Calculated properties

1. Mn2V4O13 in C2/m, monoclinic: r²SCAN+U (remark: the magnetic order is undecided) largest atomic moment 3.26 μB, magnetisation 0.40 T, lead of parallel spins over the best other order 0.0 meV per magnetic atom
2. CsYZnSe3 in Cmcm, orthorhombic: r²SCAN+rVV10 energy of formation -1.7 eV per atom
3. V2OsB2 in P4/mbm, tetragonal: DFT-r2SCAN net moment 0.0 μB per atom
4. KTeO3 in Ima2: DFT-r2SCAN energy of formation -1.4 eV per atom
5. uranium(V) oxide in Pbam, orthorhombic: r²SCAN+rVV10 volume 16 Å³ per atom [lab value: U2O5 (Pnma): volume 16.04 Å³/atom (diffraction)]
6. caesium manganese chloride in P6_3/mmc, hexagonal: r²SCAN+U energy of formation -2.0 eV per atom [lab value: CsMnCl3 (CsMnCl3-I, rhombohedral, R-3m): formation enthalpy -228.8 kcal/mol (298 K, solution calorimetry)]
7. Ni3Zn in Pm-3m, cubic, transition: Curie: PBE force theorem, mean field mean-field Curie temperature by the force theorem 221 K
8. TbMg9 in R-3m, rhombohedral, nonmagnetic calculation: DFT-PBE volume 24 Å³ per atom
9. RbKSrWO5 in P4/nmm, tetragonal: TASK calculated band gap 3.9 eV
10. alpha-quartz SiO2 in P3221: DFT-r2SCAN bulk modulus 38 GPa, shear modulus 44 GPa, Young's modulus 96 GPa [lab value: bulk modulus 38.3 GPa (single crystal, Hill average of measured single-crystal constants), shear modulus 45 GPa (quartz, isotropic polycrystalline average), Young's modulus 76 GPa (quartz, single crystal, whisker, along whisker axis)]
11. RbCoMn3O8 in R3m, rhombohedral: r²SCAN+rVV10 net moment 0.0 μB per atom
12. BaSrZrO4 in Pbcm: DFT-r2SCAN volume 16 Å³ per atom